Simulation summary

Cd2Ni3O8 (C2/m) / r2SCAN+U / V/N 10.8 Å³ per atom
cubic manganese (Im$\bar{3}$m, no. 229) / OFR2 / V/N 10.9 Å³ per atom; vs measured: Mn (I-43m): volume = 12.21 Å³/atom (298 K, diffraction)